Task: estimate the QSGW result for scheelite-type CaMoO4 [I41/a].
Answer: calculated minimum direct band gap 6.413 eV
In the lab, CaMoO4 (I41/a) shows a band gap of 3.79 eV (tetragonal scheelite, powder, UV-vis diffuse reflectance).

Task: estimate the r2SCAN result for orthorhombic Zn₂LiNaCs₂Se₄ [C222, no. 21].
Answer: V/N 27 Å3/atom

Q: What does PBEsol give for chalcopyrite MgSiP₂?
A: The G_VRH is 31.99 GPa, the Hill-averaged Young's modulus is 84.11 GPa, the elastic constant C11 is 123.8 GPa, the elastic constant C12 is 54.71 GPa, the elastic constant C13 is 65.44 GPa and the elastic constant C33 is 78.36 GPa.

Q: What does PBEsol+D3(BJ) give for monoclinic GaIn₃Se₃S [Cm, no. 8] (at 2 gigapascals)?
A: The calculated energy band gap is 0.6 eV.